Computed values

crystal  symmetry  case  experimental value  theory  remark  average volume per atom [Å3/atom]
L12 TaCo3  Pm-3m  -3% uniaxial strain along [111]  unstrained TaCo3 (Pm-3m): volume 12.36 Å³/atom (diffraction)  EAM (force field)  -  12
Cd1 H6 Os1  R-3  -  -  GGA-PBEsol  -  8
Na1 Nd1 O6 Ta2  Fm-3m  -  -  MACE-MPA-0 (machine-learned potential)  -  13
BaNiF6  R-3m  +4.5% biaxial strain in the (0001) plane  -  HSE  -  15
stishovite (SiO2)  P42/mnm  -  volume 7.79 Å³/atom (diffraction)  MACE-MPA-0 (machine-learned potential)  -  8
As2 Ba2 Hg1  Cmc21  under biaxial strain of -1.6% in the (001) plane  -  PET-OMat-S (machine-learned potential)  -  33
Co2 Hf2 In1 Ir2 Zn1  P-4m2  -  -  LDA  doubtful: it relaxed to a cell whose proportions differ from the given one's by over 8%  15
inverse perovskite LiSrH3  Pm-3m  -  -  GGA-PBEsol  -  11